Task: estimate the DFT-PBE result for Mn2Ni4InSb [R-3m] (+0.5% biaxial strain in the (0001) plane).
Answer: length of lattice vector a 4.310 Å, unit-cell parameter c 20.93 Å, ρ 8.599 g/cm³, mean nearest-neighbour distance 2.598 Å, smallest first-neighbour distance of manganese 2.601 Å and longest Mn bond length in the first coordination shell 3.076 Å

Task: estimate the rVV10 result for alpha-germanium(II) telluride [#160].
Answer: length of lattice vector a 4.271 Å, unit-cell parameter c 11.14 Å, ρ 5.667 g/cm³ and mean nearest-neighbour distance 2.875 Å
Measurements on it find a = 4.16, c = 10.677 Å (powder XRD) and a density of 6.19 g/cm³ (298 K).

Task: estimate the PBE+D3(BJ) result for WMo3S8 [Pmm2] (+0.8% biaxial strain in the (001) plane).
Answer: length of lattice vector a 3.175 Å, b 12.18 Å, unit-cell parameter c 5.444 Å, ρ 5.742 g/cm³, mean nearest-neighbour distance 2.399 Å and smallest first-neighbour distance of molybdenum 2.397 Å

Task: estimate the DFT-PBEsol result for Pt2GeSi [#31] (at 20 GPa).
Answer: length of lattice vector a 3.533 Å, b 5.532 Å, unit-cell parameter c 5.832 Å, ρ 14.30 g/cm³, mean nearest-neighbour distance 2.426 Å and smallest first-neighbour distance of silicon 2.394 Å

Task: estimate the DFT-PBE result for BaSr2Ti3O9 [#65].
Answer: length of lattice vector a 5.623 Å, b 16.84 Å, unit-cell parameter c 3.971 Å, ρ 5.300 g/cm³ and mean nearest-neighbour distance 2.139 Å

Q: What does DFT-PBEsol give for Pb3ZrTi2O9 [P4mm] (-1.5% biaxial strain in the (001) plane)?
A: The length of lattice vector a is 3.894 Å, the unit-cell parameter c is 13.04 Å, the ρ is 8.001 g/cm³, the mean nearest-neighbour distance is 2.030 Å, the smallest first-neighbour distance of lead is 2.477 Å and the longest Pb bond length in the first coordination shell is 2.803 Å.

Task: estimate the DFT-r2SCAN result for SiO2 [P6422].
Answer: length of lattice vector a 5.062 Å, unit-cell parameter c 5.544 Å, ρ 2.433 g/cm³, mean nearest-neighbour distance 1.609 Å, smallest first-neighbour distance of oxygen 1.609 Å and longest O bond length in the first coordination shell 1.609 Å
When it is measured, a = 5.038, c = 5.46 Å (high-quartz) and the density is 2.533 g/cm³ (high quartz (hexagonal, called α in source), high-temperature form).

Task: estimate the PBE+U result for Ni2ReO6 [#136].
Answer: length of lattice vector a 4.651 Å and unit-cell parameter c 8.953 Å